Computed values

At the r2SCAN+rVV10 level, PtWCl6 (P-1, triclinic) shows a V/N of 22.8 Å³ per atom. In experiments on Tl2Ti4O9 (C2/m), the volume is 13.78 Å³/atom (diffraction). At the r2SCAN+rVV10 level, Tl2Ti4O9 (C2/m) shows a V/N of 13.7 Å³ per atom. At the r2SCAN+U level, NaMnAlO3 (R3m, rhombohedral) shows a V/N of 10.4 Å³ per atom. According to r2SCAN+rVV10, Pt3P4 (P21/c, monoclinic) has a V/N of 15.8 Å³ per atom. At the r2SCAN+U level, Fe2OsO6 (Pbcn, orthorhombic) shows a V/N of 10.4 Å³ per atom. Measurements on SiS2 (I-42d) find a volume of 21.34 Å³/atom (diffraction). According to r2SCAN+rVV10, CdI2-type silicon disulfide (P-3m1, trigonal) (no spin) has a V/N of 18.3 Å³ per atom. At the DFT-r2SCAN level, MgBe8P6 (P21/m, monoclinic) shows a V/N of 13.6 Å³ per atom. At the r2SCAN+rVV10 level, WSb2F (P-1, triclinic) shows a V/N of 22.6 Å³ per atom. At the DFT-r2SCAN level, LaAuRuO4 (Pbcm, orthorhombic) shows a V/N of 14.6 Å³ per atom. According to r2SCAN+rVV10, GaGeF7 (C2221) has a V/N of 11.1 Å³ per atom. According to DFT-r2SCAN, BaIrAl (P4/nmm, tetragonal) has a V/N of 28.3 Å³ per atom. According to DFT-r2SCAN, CaSn4 (P-3m1) has a V/N of 33.1 Å³ per atom. At the r2SCAN+U level, LiV3O4 (P4122, tetragonal) shows a V/N of 9.4 Å³ per atom. According to HSE06+D3, YSbSe4 (Pc, monoclinic) has a V/N of 24.6 Å³ per atom. According to r2SCAN+rVV10, GaGeBi2 (R3m, rhombohedral) has a V/N of 30.6 Å³ per atom. According to r2SCANh, SrHgSn (P63mc) has a V/N of 29.1 Å³ per atom. At the r2SCAN+rVV10 level, InReS3 (P-1, triclinic) shows a V/N of 21.9 Å³ per atom. At the DFT-r2SCAN level, Au2Hf2O5 (P2/m, monoclinic) shows a V/N of 14.1 Å³ per atom. At the r2SCAN+rVV10 level, Hg2Te (P21) shows a V/N of 31.3 Å³ per atom. According to DFT-r2SCAN, TaOsSi (Pnma, orthorhombic) has a V/N of 14.8 Å³ per atom. At the r2SCAN+U+rVV10 level, MnI2Cl8 (P42/n, tetragonal) shows a V/N of 30.3 Å³ per atom. According to DFT-r2SCAN, CuAuGa2Al2 (P4mm, tetragonal) has a V/N of 17.0 Å³ per atom. According to revTPSS, Na2SrTi3Se6 (C2/m, monoclinic) has a V/N of 21.9 Å³ per atom. According to DFT-r2SCAN, Ba4Mn2TaSbO11F (I41md, tetragonal) has a V/N of 13.8 Å³ per atom. When LaCoGe (P4/nmm) is measured, the volume is 20.60 Å³/atom (diffraction). According to DFT-r2SCAN, LaCoGe (P4/nmm) (no spin) has a V/N of 20.7 Å³ per atom. According to DFT-r2SCAN, FeIn2Si (P4/nmm, tetragonal) has a V/N of 18.2 Å³ per atom. According to DFT-r2SCAN, Ru3B (R-3c, rhombohedral) has a V/N of 12.2 Å³ per atom. According to r2SCAN+rVV10, CuSeS3 (P3m1) has a V/N of 19.8 Å³ per atom. According to r2SCAN+U, Fe2W3O12 (Pc) has a V/N of 13.9 Å³ per atom. According to r2SCAN+U, Cu3O4 (Pm-3n, cubic) has a V/N of 10.4 Å³ per atom. At the DFT-r2SCAN level, Hf3TaSb4 (R3) shows a V/N of 21.4 Å³ per atom. At the DFT-r2SCAN level, Ni2Al2Si (P-3m1) shows a V/N of 12.9 Å³ per atom.